First-principles data

tetragonal YMnAl (P4/nmm) by r²SCAN -> formation energy -0.33 eV/atom
tetragonal AgGaS2 by r2SCANh -> calculated least direct gap 2.26 eV, density 4.67 g/cm³, energy above competing phases -77 meV/atom [expt.: band gap = 2.56 eV, density = 4.72 g/cm³ (chalcopyrite, X-ray)]
orthorhombic AuMo2S4Br (Pmm2) by r²SCAN -> electronic permittivity 9.17
MgNiO2(OH)2 (P21/c) by r2SCAN+rVV10 -> magnetic moment 0.00 μB/atom
orthorhombic K2CuAlP2 (Ibam) by PBE -> volume 22.4 Å³/atom
tetragonal V5Ge3 (I4/mcm) by r²SCAN -> calculated band gap 0.00 eV [expt.: band gap = 0 eV (metallic, no gap)]
tetragonal RbFe2O4 (I-4) by r²SCAN -> density 3.55 g/cm³, cohesive energy 4.66 eV/atom
rhombohedral GeI2 (R-3m) by HSE06 -> calculated band gap 2.59 eV [expt.: GeI2 (P-3m1): band gap = 2.59 eV (optical measurement)]
cubic LuBiF6 (Fm-3m) by HSE06 -> calculated least direct gap 6.78 eV
monoclinic BaFe2O4 (C2) by r2SCAN+U -> volume 15.9 Å³/atom [expt.: BaFe2O4 (Cmc21): volume = 15.47 Å³/atom (diffraction)]
tetragonal CsHAs2O6 (I-4) by r²SCAN -> volume 22.2 Å³/atom
orthorhombic HfI2Cl (Amm2) by HSE06 -> energy above competing phases 12 meV/atom
rhombohedral RbEuP2O7 (R3m), U: 5, valence: 3 by r2SCAN+U, with Eu³⁺ and U = 5 eV -> position of the highest filled 4f level by r2SCAN+U -3.7 eV, position of the lowest empty 4f level by r2SCAN+U 2.2 eV
Rb2NbSbO6 (Fm-3m) by r²SCAN -> calculated least direct gap 2.63 eV
Au7P10I (P-31m) by an optimally tuned hybrid with spin-orbit coupling -> calculated band gap 0.97 eV
tetragonal CsUOCl4 (P4/m) by r²SCAN -> volume 32.5 Å³/atom
hexagonal K2OsO4 (P-62m) by r²SCAN -> density 4.96 g/cm³, cohesive energy 4.59 eV/atom
rhombohedral Ag2Pb3Se4 (R-3m) by r2SCAN+rVV10 -> calculated band gap 0.32 eV
La2Zn17 (R-3m) by PBE -> density 7.19 g/cm³, energy above competing phases -3 meV/atom, cohesive energy 1.70 eV/atom, states at Fermi level 0.24 per eV per atom
hexagonal YV6Ge6 (P6/mmm) by r²SCAN -> magnetic moment 0.00 μB/atom
rhombohedral Mg2Ru4IrSi3 (R-3m) by r²SCAN -> bulk modulus 215 GPa
orthorhombic LaTh2PS4 (Pna21), gap: G0W0, wavelength: 589, thickness: 500 by r2SCAN+rVV10 -> calculated Kane energy of the transition across the least direct gap 0.17 eV
tetragonal LiNi2AlO4 (I4/mmm) by r2SCAN+U -> largest atomic moment 1.64 μB, magnetisation 0.00 T, lead of parallel spins over the best other order -115.7 meV per magnetic atom
Rb2GaH3 (R3m) by HSE06 -> calculated least direct gap 2.67 eV
monoclinic NaSbSe2 (P21/c) by r²SCAN -> volume 28.2 Å³/atom
Fe3V3Mo2O18 (P21/m) by r²SCAN -> formation energy -2.11 eV/atom
CeFe5Rh10 (I4/mmm) by r²SCAN -> volume 14.1 Å³/atom
Cs2AgBiCl6 double perovskite (Fm-3m) by PBE -> formation energy -1.39 eV/atom
orthorhombic Li3In2GaSn3 (Imm2) by r²SCAN -> density 5.18 g/cm³, cohesive energy 2.74 eV/atom, states at Fermi level 0.032 per eV per atom
MnO2 (Pmmn) by PBE -> magnetic moment 0.00 μB/atom
tetragonal Bi2PtI2 (I4/m) by r2SCAN+rVV10 -> volume 38.1 Å³/atom
Mn9Al (C2221) by r²SCAN (remark: the magnetic order is undecided) -> largest atomic moment 3.76 μB, magnetisation 0.33 T, size of the spin polarisation at Fermi level 25 %, lead of parallel spins over the best other order -281 meV per magnetic atom